First-principles data

formula; space group; case; functional; remark; V/N [Å³/atom]; experiment
rhombohedral S4 Te1 Zn5; #160; -; DFT (PBEsol); -; 20.8; -
hexagonal C2 Hf1 Si1; #186; -; MACE-MPA-0 (machine-learned potential); doubtful: it relaxed to a cell whose proportions differ from the given one's by over 8%; 13.0; -
TiO2; P63/mmc; -; DFT-LDA; -; 23.7; TiO2 (P42/mnm): volume = 10.39 Å³/atom (diffraction)
trigonal yttrium gallium aluminum nitride (Y3Ga2Al3N8); #156; -; r2SCAN meta-GGA; -; 13.4; -
rhombohedral indium monobismuthide (InBi); #166; -; r2SCAN meta-GGA; -; 29.5; InBi (P4/nmm): volume = 29.88 Å³/atom (diffraction)
cubic zirconium copper selenide (Zr2CuSe4); #227; -; GFN1-xTB (tight binding); -; 23.3; -
NiAs-type chromium monoantimonide; #194; -; DFT (PBEsol); -; 19.3; volume = 19.88 Å³/atom (diffraction)
orthorhombic indium antimonide (In3Sb); #25; -; DFT (PBEsol); -; 26.7; -
monoclinic magnesium zinc oxide (Mg3Zn5O8); #8; -; MACE-MPA-0 (machine-learned potential); -; 12.9; -
rhombohedral magnesium zinc oxide (MgZnO2); #160; +2.4% biaxial strain in the (0001) plane; DFT (PBEsol); -; 12.2; -
hexagonal Ga2 S1 Se1; #187; -; PBE+D3(BJ); -; 22.9; -
K3NaCr2O8; P-3m1; at 1.5 GPa; DFT (PBE); -; 15.9; K3NaCr2O8 (P-3m1) at ambient pressure: volume = 15.97 Å³/atom (diffraction)
hexagonal Rh-Pb compound RhPb; #194; -; DFT (PBEsol); -; 21.6; RhPb (P6/mmm): volume = 20.61 Å³/atom (diffraction)
rhombohedral indium tantalum oxide (InTaO2); #166; at 15 GPa; DFT (PBEsol); -; 12.3; -
monoclinic iron cobalt nickel boride (FeCo2NiB4); #6; -1% uniaxial strain along [010]; PET-OMat-S (machine-learned potential); -; 7.8; -
trigonal Mg1 Pb2 S2 Se1; #164; +3% biaxial strain in the (0001) plane; rev-vdW-DF2; -; 25.9; -
monoclinic As1 Ga6 N5; #8; -; GFN1-xTB (tight binding); -; 14.6; -
zinc-blende ZnS; -; -; Stillinger-Weber (force field); -; 19.7; volume = 19.84 Å³/atom (diffraction)
1T-hafnium(IV) sulfide; #164; -; optB88-vdW; -; 22.3; -
WSSe; P-3m1; -; rVV10; -; 20.0; -
monoclinic Nb-Mo-Ir-Pt compound Nb2Mo4IrPt; #6; -; PET-OMAD-S (machine-learned potential); -; 15.7; -
tetragonal hafnium titanium nitride (HfTi4N5); #87; -; DFT (PBE); -; 10.1; -
1T-platinum(IV) selenide; -; -2% biaxial strain in the (0001) plane; PBE+D3(BJ); -; 19.6; unstrained PtSe2 (P-3m1): volume = 20.18 Å³/atom (diffraction)
cubic platinum palladium silicide (PtPdSi); #216; -1.5% biaxial strain in the (001) plane; DFT (PBE); -; 15.7; -